Simulation summary

[PBE+D3(BJ)] MoS4V (space group P-6m2, No. 187): net magnetization = 0.13 μB/atom
[MACE-MPA-0+D3(BJ) (machine-learned potential)] BrNZn2 (space group Pnma, No. 62): B0 = 56 GPa
[DFT (LDA)] AlC3InN6 (space group R3c, No. 161), using the InGaC3N6 cell parameters: computed bandgap = 2.18 eV
[rev-vdW-DF2] ZnGeO2 (space group Cmc21), at 1.5 GPa: unit-cell parameter a = 4.279 Å, unit-cell edge length b = 4.718 Å, unit-cell edge length c = 9.287 Å, mass per unit volume = 6.023 g/cc, mean nearest-neighbour distance = 1.909 Å, shortest Ge–neighbor distance in the first coordination shell = 1.857 Å
[PBE+U] F9Fe3K2Rb (space group P6_3/mmc, No. 194): unit-cell parameter a = 6.086 Å, unit-cell edge length c = 14.43 Å
[DFT-PBE] TaMoN2 (space group P-6m2), at 4 GPa: atomic volume = 10.3 Å3/atom
[DFT (r2SCAN)] PtSeTe (space group P3m1, No. 156) (remark: doubtful: it includes the strain energy of another functional's geometry): formation energy from the elements = -0.41 eV/atom
[vdW-DF2] ordered Ge0.25Si0.75 (space group P-4m2, No. 115) (remark: without LO-TO splitting): maximum zone-center phonon frequency (no LO-TO splitting) = 459 1/cm [observed: Ge0.25Si0.75 (diamond-type random alloy, Fd-3m): highest zone-centre phonon 502 cm⁻¹ (film, 300 K, Raman scattering)]